Within DFT (PBEsol), SiGe3O8 (Immm) is found to have a lattice constant a of 5.674 Å, a lattice constant b of 6.167 Å, a lattice constant c of 6.188 Å, a density of 5.736 g/cm³ and a mean distance to the nearest neighbour of 1.831 Å.
Experimentally, Ag2ZnGeS4 (tetragonal) has a density of 4.6799 g/cm³ (calculated from X-ray lattice parameters). Within DFT (PBEsol), kesterite Ag2ZnGeS4 (I-4) is found to have a lattice constant a of 5.642 Å, a lattice constant c of 10.51 Å, a density of 4.784 g/cm³ and a mean distance to the nearest neighbour of 2.321 Å.
KFeSe2 (C2/c) (-1.5% biaxial strain in the (001) plane) was studied in DFT (PBE) (remark: not the ground state), where its lattice constant a equals 7.227 Å, its lattice constant b equals 11.52 Å, its lattice constant c equals 5.632 Å, its density equals 3.875 g/cm³, its mean distance to the nearest neighbour equals 2.609 Å and its shortest distance from K to its first shell of neighbours equals 3.448 Å.
As measured, unstrained HgSe (tiemannite, F-43m) has a density of 8.239 g/cm³ (calculated from X-ray cell). As measured, unstrained HgSe (zinc blende, F-43m) has a = 6.07 Å (300 K). zinc-blende HgSe (F-43m) (-1.2% biaxial strain in the (111) plane) was studied in r2SCAN meta-GGA, where its lattice constant a equals 6.158 Å, its density equals 7.955 g/cm³, its mean distance to the nearest neighbour equals 2.665 Å, its shortest distance from Hg to its first shell of neighbours equals 2.665 Å, its longest distance from Hg to its first shell of neighbours equals 2.667 Å and its strain normal to the (111) plane equals 1.137 %.
Measurements on Ir (Fm-3m) at ambient pressure find a = 3.839 Å (293 K). Measurements on Ir (cubic, Fm-3m) at ambient pressure find a density of 22.5 g/cm³. fcc Ir (Fm-3m) (at 10 GPa) was studied in r2SCAN meta-GGA, where its lattice constant a equals 3.822 Å, its density equals 22.87 g/cm³, its mean distance to the nearest neighbour equals 2.702 Å, its shortest distance from Ir to its first shell of neighbours equals 2.702 Å, its longest distance from Ir to its first shell of neighbours equals 2.702 Å and its change in volume equals -2.456 %.
Within r2SCAN meta-GGA, Zn4SnSiO8 (F-43m) is found to have a lattice constant a of 8.411 Å, a density of 5.986 g/cm³, a mean distance to the nearest neighbour of 1.876 Å, a shortest distance from O to its first shell of neighbours of 1.679 Å and a longest distance from O to its first shell of neighbours of 2.039 Å.
C3PbSi2 (P63mc, no. 186) (biaxial ε_∥ = -3%, (11-20) plane) was studied in DFT (PBEsol), where its lattice constant a equals 3.216 Å, its lattice constant c equals 15.89 Å, its density equals 6.832 g/cm³, its mean distance to the nearest neighbour equals 1.891 Å, its shortest distance from Si to its first shell of neighbours equals 1.806 Å and its longest distance from Si to its first shell of neighbours equals 1.976 Å.
PbSnTe2 (lead tin telluride) (Pmma, no. 51) was studied in r2SCAN meta-GGA, where its lattice constant a equals 7.891 Å, its lattice constant b equals 4.482 Å, its lattice constant c equals 7.744 Å, its density equals 7.047 g/cm³, its mean distance to the nearest neighbour equals 3.228 Å and its shortest distance from Sn to its first shell of neighbours equals 3.204 Å.
Within DFT (PBEsol), Ba4HfO6 (barium hafnium oxide) (R-3c, no. 167) (+0.5% strain applied along the [0001] axis) is found to have a lattice constant a of 10.31 Å, a lattice constant c of 12.91 Å, a density of 6.908 g/cm³, a mean distance to the nearest neighbour of 2.348 Å, a shortest distance from Hf to its first shell of neighbours of 2.116 Å and a longest distance from Hf to its first shell of neighbours of 2.116 Å.
Measurements on unstrained CuZr (amorphous, metallic glass) find a density of 7.33 g/cm³. B33 CuZr (+2% strain applied along the [001] axis) was studied in DFT (PBEsol), where its lattice constant a equals 3.162 Å, its lattice constant b equals 10.34 Å, its lattice constant c equals 4.167 Å, its density equals 7.547 g/cm³, its mean distance to the nearest neighbour equals 2.646 Å and its shortest distance from Zr to its first shell of neighbours equals 2.743 Å.
As measured, NiFe (tetrataenite, P4/mmm) has a density of 8.28 g/cm³. Within DFT (PBEsol), intermetallic NiFe (Pm-3m, no. 221) is found to have a lattice constant a of 2.807 Å, a density of 8.604 g/cm³, a mean distance to the nearest neighbour of 2.431 Å and a shortest distance from Ni to another atom of 2.431 Å.
Experiment gives PbZrO3 (Amm2) a = 4.134, b = 5.89, c = 5.897 Å (diffraction, on the paper's own axes). Experiment gives unstrained PbZrO3 (Pbam) a density of 8.3 g/cm³. Within r2SCAN meta-GGA, PbZrO3 (lead zirconium oxide) (Amm2, no. 38) (biaxial ε_∥ = +1.6%, (001) plane) is found to have a lattice constant a of 4.204 Å, a lattice constant b of 5.990 Å, a lattice constant c of 5.936 Å, a density of 7.697 g/cm³, a mean distance to the nearest neighbour of 2.111 Å and a shortest distance from Zr to its first shell of neighbours of 2.030 Å.
CNNbW (Pmma, no. 51) was studied in r2SCAN meta-GGA, where its lattice constant a equals 5.548 Å, its lattice constant b equals 2.961 Å, its lattice constant c equals 5.126 Å, its density equals 11.94 g/cm³, its mean distance to the nearest neighbour equals 2.163 Å and its shortest distance from W to its first shell of neighbours equals 2.150 Å.
GeNiSiTi (Pm, no. 6) (+3% strain applied along the [100] axis) was studied in DFT (PBEsol), where its lattice constant a equals 6.122 Å, its lattice constant b equals 2.863 Å, its lattice constant c equals 6.423 Å, its density equals 6.118 g/cm³, its mean distance to the nearest neighbour equals 2.431 Å and its shortest distance from Si to its first shell of neighbours equals 2.344 Å.
Within DFT (PBEsol), HfZrTi2O8 (C222) is found to have a lattice constant a of 5.491 Å, a lattice constant b of 10.08 Å, a lattice constant c of 5.492 Å, a density of 5.389 g/cm³, a mean distance to the nearest neighbour of 1.979 Å and a shortest distance from Zr to its first shell of neighbours of 2.027 Å.
Measurements on unstrained Se2W (2H hexagonal, P63/mmc) find a = 3.287, c = 12.983 Å (powder, 300 K, synchrotron XRD). Measurements on unstrained Se2W (2H, P63/mmc) find a density of 9.4 g/cm³. Within PBE+D3(BJ), 2H-Se2W (P63/mmc, no. 194) (biaxial ε_∥ = -1.2%, (0001) plane) is found to have a lattice constant a of 3.241 Å, a lattice constant c of 12.85 Å, a density of 9.708 g/cm³, a mean distance to the nearest neighbour of 2.529 Å, a shortest distance from W to its first shell of neighbours of 2.529 Å and a longest distance from W to its first shell of neighbours of 2.529 Å.
When unstrained TiO2 (rutile, P42/mnm) is measured, the density is 4.25 g/cm³. TiO2 (titanium oxide) (P3121, no. 152) (+1% strain applied along the [0001] axis) was studied in DFT (PBE), where its lattice constant a equals 5.727 Å, its lattice constant c equals 6.383 Å, its density equals 2.195 g/cm³, its mean distance to the nearest neighbour equals 1.821 Å, its shortest distance from O to its first shell of neighbours equals 1.821 Å and its longest distance from O to its first shell of neighbours equals 1.821 Å.
Ge2NiPt3Si2 (Pm, no. 6) (biaxial ε_∥ = -1.2%, (001) plane) was studied in DFT (PBE), where its lattice constant a equals 5.592 Å, its lattice constant b equals 3.551 Å, its lattice constant c equals 6.122 Å, its density equals 11.55 g/cm³, its mean distance to the nearest neighbour equals 2.436 Å and its shortest distance from Ni to its first shell of neighbours equals 2.384 Å.
InGa3O6 (indium gallium oxide) (R3, no. 146) (biaxial ε_∥ = -2.4%, (0001) plane) was studied in DFT (PBEsol), where its lattice constant a equals 5.012 Å, its lattice constant c equals 13.98 Å, its density equals 6.879 g/cm³, its mean distance to the nearest neighbour equals 1.934 Å, its shortest distance from O to its first shell of neighbours equals 1.908 Å and its longest distance from O to its first shell of neighbours equals 2.247 Å.
Within DFT (PBEsol), intermetallic PdAu (R-3m, no. 166) (biaxial ε_∥ = +2.4%, (0001) plane) is found to have a lattice constant a of 2.885 Å, a lattice constant c of 13.41 Å, a density of 15.64 g/cm³, a mean distance to the nearest neighbour of 2.787 Å, a shortest distance from Pd to its first shell of neighbours of 2.787 Å and a longest distance from Pd to its first shell of neighbours of 2.885 Å.
Within PBE+U, Co2AgF6 (P42/mnm) is found to have a lattice constant a of 4.819 Å and a lattice constant c of 10.10 Å.
Within PBE+D3(BJ), HfPtS4 (hafnium platinum sulfide) (P2/m, no. 10) is found to have a lattice constant a of 5.623 Å, a lattice constant b of 3.596 Å, a lattice constant c of 5.883 Å, a density of 7.011 g/cm³, a mean distance to the nearest neighbour of 2.446 Å and a β of the conventional cell of 92.23 °.
In experiments on KYF4 (trigonal, P31), the density is 3.49 g/cm³ (300 K). KYF4 (R-3m) was studied in DFT (PBEsol), where its lattice constant a equals 3.961 Å, its lattice constant c equals 20.75 Å, its density equals 3.604 g/cm³ and its mean distance to the nearest neighbour equals 2.287 Å.
As measured, Ag2CO3 (P21/m) has a = 4.852, b = 9.549, c = 3.254 Å (295 K, synchrotron X-ray powder diffraction, on the paper's own axes). As measured, unstrained Ag2CO3 (P21/m) has a density of 6.077 g/cm³ (298 K). Within r2SCAN meta-GGA, monoclinic Ag2CO3 (-2.4% strain applied along the [010] axis) is found to have a lattice constant a of 3.180 Å, a lattice constant b of 9.426 Å, a lattice constant c of 4.987 Å, a density of 6.138 g/cm³, a mean distance to the nearest neighbour of 1.596 Å and a shortest distance from O to its first shell of neighbours of 1.286 Å.